With GGA-PBE, we obtain for WMoO₆ [Cmm2] (P = 3 GPa) (remark: doubtful) a conduction-band effective mass of 0.41 m₀.
Calculations on CTi₃O₈ [P3m1] with GFN1-xTB (tight binding) (remark: doubtful) yield a conduction-band effective mass of 2.09 m₀.
With PET-OMat-S (machine-learned potential), we obtain for VTiTaC₃ [I4mm] (+0.8% (001) biaxial strain) a V/N of 10.4 Å³/atom.
Calculations on titanium dioxide-B (+0.8% (001) biaxial strain) with Buckingham (force field) yield a ΔE vs. the undeformed cell of 1.777 meV per atom and an average in-plane stress (tensile positive) of 2.932 GPa.
Calculations on PtNiCu₂Al₄ [Pmmm] ((001) in-plane biaxial strain of +2%, no out-of-plane cell relaxation) with GGA-PBE yield a near-Fermi-level density of states (DOS, window half-width ≈ 0.2 eV) of 0.251 states/eV per atom, a ΔE vs. the undeformed cell of 9.372 meV per atom and an average in-plane stress (tensile positive) of 5.287 GPa.
With PET-MAD-S 1.6 (machine-learned potential), we obtain for SnSi₇ [P3m1] a V/N of 21.8 Å³/atom.
With PBEsol+D3, we obtain for 3R-cuprous aluminate a stiffness matrix element C33 of 579.4 GPa, a stiffness matrix element C44 of 23.93 GPa, a ν_VRH of 0.325, a speed of sound (longitudinal, polycrystalline) of 7.315 km/s, an isotropic aggregate V_S of 3.722 km/s and a Θ_D (elastic) of 580.5 K.
With PET-OMat-S (machine-learned potential), we obtain for Cu (copper) [Fm-3m] a Voigt–Reuss–Hill shear modulus of 48.93 GPa, an aggregate Young's modulus Y (VRH) of 132.0 GPa, a stiffness matrix element C11 of 177.9 GPa, a stiffness matrix element C12 of 128.9 GPa, a stiffness matrix element C44 of 77.52 GPa and a ν_VRH of 0.349. Experimentally, it has a shear modulus of 45 GPa (approximate), a Young's modulus of 117 GPa (fcc), a C11 of 170 GPa (single crystal, 300 K, ultrasonic pulse-echo), a C12 of 122.1 GPa (fcc), a C44 of 75 GPa (cubic, single crystal, 298 K) and a Poisson's ratio of 0.34 (fcc, 293 K).
With MACE-MPA-0 (machine-learned potential), we obtain for WVC₂ [Pmm2] (+2% (001) biaxial strain) a V/N of 10.1 Å³/atom.
With r2SCAN0, we obtain for KTlCr₂F₆ [Fm-3m] (+3% (001) biaxial strain) a highest spin moment of any atom of 3.789 Bohr magnetons.
With PET-MAD-S 1.6 (machine-learned potential), we obtain for MgZnI4 [I41/amd] (remark: without LO-TO splitting) a highest phonon wavenumber at q = 0 (without LO–TO splitting) of 119 1/cm.
Calculations on RuPtCu₂Al₈ [C2] with revPBE yield a calculated band gap E_g of 0.00 eV.
With GGA-PBE, we obtain for Ti₄C₃N [R-3m] ((0001) in-plane biaxial strain of -2.25%, no out-of-plane cell relaxation) an avg. NN distance r_NN of 2.110 Å, a minimum first-shell distance around N of 2.136 Å and a maximum first-shell bond length around nitrogen of 2.136 Å.
Calculations on yellow-phase rubidium lead iodide with GGA-PBE (remark: doubtful) yield a direction-averaged hole mass m_h (harmonic mean) of 1.021 m₀.
Calculations on Pd3Ru [Pm-3m] with GGA-PBEsol (remark: without LO-TO splitting) yield a highest phonon wavenumber at q = 0 (without LO–TO splitting) of 226 1/cm.
Calculations on ThAu₂ [P6/mmm] with r2SCAN meta-GGA yield a near-Fermi-level density of states (DOS, window half-width ≈ 0.2 eV) of 0.559 states/eV per atom and an average band velocity magnitude at E_F of 5.111 10⁵ m/s.
Calculations on BaSrTi₂O₆ (BST50) [Fm-3m] with optB88-vdW yield a conduction-band effective mass of 0.58 m₀.
Calculations on Sn₆P₃I₂Cl [C2/m] (P = 0.5 GPa) with GGA-PBE yield a near-Fermi-level density of states (DOS, window half-width ≈ 0.4 eV) of 0.144 states/eV per atom.
Calculations on WC-type NbN [P-6m2] (+2.25% biaxial strain in the (0001) plane) with SCAN yield a near-Fermi-level density of states (DOS, window half-width ≈ 0.2 eV) of 0.102 states/eV per atom, a ΔE vs. the undeformed cell of 24.62 meV per atom and an average in-plane stress (tensile positive) of 15.89 GPa.
With r2SCAN meta-GGA, we obtain for NbMoN₂ [Imm2] (+3% (001) biaxial strain) a maximum first-shell bond length around molybdenum of 2.265 Å and an out-of-plane strain ε_⊥ for the (001) orientation of -1.732 %.
Calculations on HfZrSiO₆ [P3m1] with PBEsol+U yield a conduction-band effective mass of 1.47 m₀.
With SevenNet-l3i5 (machine-learned potential), we obtain for Sr₂AlBiO₆ [P4/mmm] a Voigt–Reuss–Hill shear modulus of 84.24 GPa, an aggregate Young's modulus Y (VRH) of 206.3 GPa, a stiffness matrix element C11 of 259.2 GPa, a stiffness matrix element C12 of 64.57 GPa, a stiffness matrix element C13 of 59.38 GPa and a stiffness matrix element C33 of 238.8 GPa.
With HSE06@PBE, we obtain for MgZnO₂ [Cm] (+3% (001) biaxial strain) a calculated band gap E_g of 3.52 eV. Measurements on Mg0.5Zn0.5O (alloy) find a band gap of 4.5 eV (film, metastable solid solution).
With PET-OMAD-S (machine-learned potential), we obtain for A-lanthana ([1-100], [11-20] shear strain component = +6.75%) a ΔE vs. the undeformed cell of 17.66 meV per atom and a shearing stress of 3.436 GPa.